Calculated properties

Compound & Symmetry & Case & Functional & V/N [Å³/atom] & measured \\
\hline
lithium silver indium telluride (LiAgIn2Te4) & I-4, #82 & - & PET-OMAD-S (machine-learned potential) & 32.7 & - \\
indium gallium nitride (InGa4N5) & I-4m2, #119 & - & r2SCAN+SOC & 12.1 & - \\
Ru6Zn4SiGe & C2/m, #12 & - & r2SCAN+SOC & 13.2 & - \\
LuIr2 & Fd-3m & - & DFT-PBEsol & 17.1 & volume 17.25 Å³/atom (diffraction) \\
zirconium oxide (ZrO2) & P4_2/nmc, #137 & - & SCAN+rVV10 & 11.2 & volume 11.13 Å³/atom (diffraction) \\
gallium aluminum arsenide (Ga5Al3As8) & Amm2, #38 & - & DFT-HSE06 & 22.9 & - \\
AlBN2 & Cm & at 4.5 GPa & optB88-vdW & 8.9 & - \\
Ag-Y-Sn compound AgYSn2 & P4/mmm, #123 & - & SCAN & 23.1 & - \\
silver tantalum chloride (AgTaCl6) & R-3, #148 & biaxial ε∥ = +1.5%, (0001) plane & BEEF-vdW & 27.8 & - \\
Au-Cd compound AuCd5 & P-62m, #189 & - & MS-B86bl & 20.1 & - \\
Ni-Cu-Al compound Ni2CuAl & P4/mmm, #123 & - & DFT (LDA) & 10.8 & - \\
rock-salt SrO & Fm-3m & - & AFQMC & 17.1 & volume 17.18 Å³/atom (diffraction) \\